First-principles data

## ceria (CeO2) in Fm-3m, +1% isotropic strain within the (001) plane
r²SCAN results
remark: without LO-TO splitting
highest-frequency Γ mode without LO–TO splitting: 441 cm^-1
experiment: unstrained CeO2 (cubic fluorite, Fm-3m): highest zone-centre phonon = 462 cm⁻¹ (powder, Raman spectroscopy)

## rocksalt lanthanum monotelluride in Fm-3m
r²SCAN results
DOS within ~0.2 eV of EF: 0.683 states/eV per atom
Fermi-surface average of vF: 6.598 10⁵ m/s

## LiKSe in P4/nmm, +0.75% isotropic strain within the (110) plane
AM05 results
atomic volume: 24.7 Å^3/atom
experiment: unstrained LiKSe (P4/nmm): volume = 24.62 Å³/atom (diffraction)

## Ag2PtIr in P4/mmm
GGA-PBEsol results
lowest optical phonon frequency at Γ (imaginary shown as negative): 59.42 cm^-1

## HgBaO2 in R-3m, -0.5% isotropic strain within the (0001) plane
PET-MAD-S 1.6+D3(BJ) (machine-learned potential) results
atomic volume: 23.4 Å^3/atom
experiment: unstrained HgBaO2 (P6322): volume = 20.59 Å³/atom (diffraction)

## rock-salt PbSe in Fm-3m
GGA-PBE results
atomic volume: 29.9 Å^3/atom
experiment: volume = 28.67 Å³/atom (298 K, diffraction)

## hafnium silicate (HfSiO4) in I4_1/amd, at 12 GPa
PET-OMAD-S (machine-learned potential) results
VRH shear modulus G: 115.9 GPa
Hill-averaged Young's modulus: 305.7 GPa
stiffness matrix element C11: 523.4 GPa
stiffness matrix element C12: 104.5 GPa
stiffness matrix element C13: 186.8 GPa
stiffness matrix element C33: 536.8 GPa
experiment: HfSiO4 (I41/amd) at ambient pressure: Young's modulus = 297 GPa (powder, nanoindentation)

## AlGaInP3 in P3m1
PET-OMat-S (machine-learned potential) results
VRH shear modulus G: 40.09 GPa
Hill-averaged Young's modulus: 101.2 GPa
stiffness matrix element C11: 128.6 GPa
stiffness matrix element C12: 42.96 GPa
stiffness matrix element C13: 37.09 GPa
stiffness matrix element C33: 148.0 GPa

## cubic cadmium selenide in F-43m, at 1.5 GPa
GGA-PBEsol results
remark: without LO-TO splitting
highest-frequency Γ mode without LO–TO splitting: 176 cm^-1
experiment: CdSe (zincblende, F-43m) at ambient pressure: zone-centre TO phonon = 169 cm⁻¹ (300 K)

## TcKSe4 in I4_1/a
r²SCAN results
atomic volume: 32.3 Å^3/atom

## Heusler Ga2IrLi, at 12 GPa
GGA-PBEsol results
atomic volume: 12.7 Å^3/atom
experiment: Ga2IrLi (Fm-3m) at ambient pressure: volume = 13.53 Å³/atom (diffraction)

## CsCl-type RuSi in Pm-3m
MS2 results
atomic volume: 12.3 Å^3/atom